When C3H3N7O3 (P-1) is measured, the volume is 10.86 Å³/atom (150 K, diffraction).
Q: What does HSE06+D3 give for C<sub>3</sub>H<sub>3</sub>N<sub>7</sub>O<sub>3</sub> (P-1)?
A: The V/N is 11.0 Å³ per atom.

Task: estimate the PBEsol result for LaLuP<sub>2</sub> (lanthanum lutetium phosphide) (Imma).
Answer: ΔE vs. R-3m order 36.83 meV atom⁻¹

Q: What does HSE12s give for Au<sub>4</sub>Pd<sub>4</sub>Ge (gold palladium germanide) (I4/mmm)?
A: The density of states N(E) averaged over approximately E<sub>F</sub> ± 0.2 eV is 0.279 states/eV per atom.

Q: What does EAM (force field) give for Ta4W (I4/m)?
A: The V/N is 17.5 Å³ per atom.